Computed values

platinum (Pt); PBE; V/N 15.6 A^3/atom; vs experiment: volume 15.08 Å³/atom (diffraction)
Na (P63/mmc); PET-OMAD-S (machine-learned potential); V/N 36.4 A^3/atom; vs experiment: volume 37.81 Å³/atom (5 K, diffraction)
antifluorite beryllium carbide, (001) in-plane biaxial strain of -1.5%; PBEsol; V/N 6.5 A^3/atom; vs experiment: unstrained Be2C (Fm-3m): volume 6.77 Å³/atom (diffraction)
HfCo2Si2 (I4/mmm, #139); rSCAN; V/N 13.0 A^3/atom
aluminum (Al) (Fmmm, #69); WC; V/N 18.4 A^3/atom; vs experiment: Al (Fm-3m): volume 16.60 Å³/atom (diffraction)
niobium (Nb); LDA; V/N 17.1 A^3/atom; vs experiment: volume 17.98 Å³/atom (diffraction)
CsCl-type CaPd; PBEsol; V/N 20.8 A^3/atom
3C-SiC (F-43m), +1% uniaxial strain along [110]; PBE+D3 (remark: doubtful); V/N 10.4 A^3/atom; vs experiment: unstrained SiC (F-43m): volume 10.35 Å³/atom (diffraction)
ordered Cd0.5Zn0.5Se (P3m1, #156); PBE; V/N 26.5 A^3/atom
calcium fluoride (CaF2) (Fm-3m, #225), uniaxial strain ∥ [001]: +1%; PBEsol+D3(BJ); V/N 13.1 A^3/atom; vs experiment: unstrained CaF2 (Fm-3m): volume 13.59 Å³/atom (diffraction)
InAlPAs (P3m1, #156); AM05; V/N 24.2 A^3/atom
Ru3Pt (P-6m2, #187); PET-OMAD-S (machine-learned potential); V/N 13.7 A^3/atom
Pt2Ga3 (P-3m1); WC; V/N 16.4 A^3/atom; vs experiment: volume 15.95 Å³/atom (diffraction)
antifluorite Li2Se (Fm-3m); PET-OMAD-S (machine-learned potential); V/N 17.5 A^3/atom; vs experiment: volume 18.05 Å³/atom (diffraction)
rock-salt lanthanum antimonide (Fm-3m, #225), (001) in-plane biaxial strain of -2%; PET-OMat-S (machine-learned potential); V/N 33.9 A^3/atom; vs experiment: unstrained LaSb (Fm-3m): volume 33.93 Å³/atom (diffraction)
aluminum antimonide (AlSb), uniaxial strain ∥ [111]: +2.25%; PBEsol; V/N 29.5 A^3/atom; vs experiment: unstrained AlSb (F-43m): volume 28.86 Å³/atom (diffraction)
aluminum arsenide (AlAs), uniaxial strain ∥ [001]: -1.6%; PET-OMAD-S (machine-learned potential); V/N 22.8 A^3/atom; vs experiment: unstrained AlAs (F-43m): volume 22.67 Å³/atom (diffraction)
HfTiSi (R3m); r²SCAN+D3(BJ); V/N 18.7 A^3/atom
NbRu2Ti (Fm-3m, #225); PBEsol; V/N 14.8 A^3/atom
rutile osmium dioxide, (110) in-plane biaxial strain of -4.5%; r2SCAN; V/N 9.9 A^3/atom; vs experiment: unstrained OsO2 (P42/mnm): volume 10.75 Å³/atom (diffraction)
ordered Ta0.75Nb0.25C (Pm-3m, #221); PBE; V/N 11.2 A^3/atom
Hf2Au (I4/mmm, #139), (001) in-plane biaxial strain of +2.4%; PBE+rVV10L; V/N 20.6 A^3/atom; vs experiment: unstrained Hf2Au (I4/mmm): volume 20.19 Å³/atom (diffraction)
B3 beryllium selenide, at p = 8 GPa; r2SCAN; V/N 15.8 A^3/atom
LaRh2Si2 (I4/mmm, #139); PBEsol; V/N 17.1 A^3/atom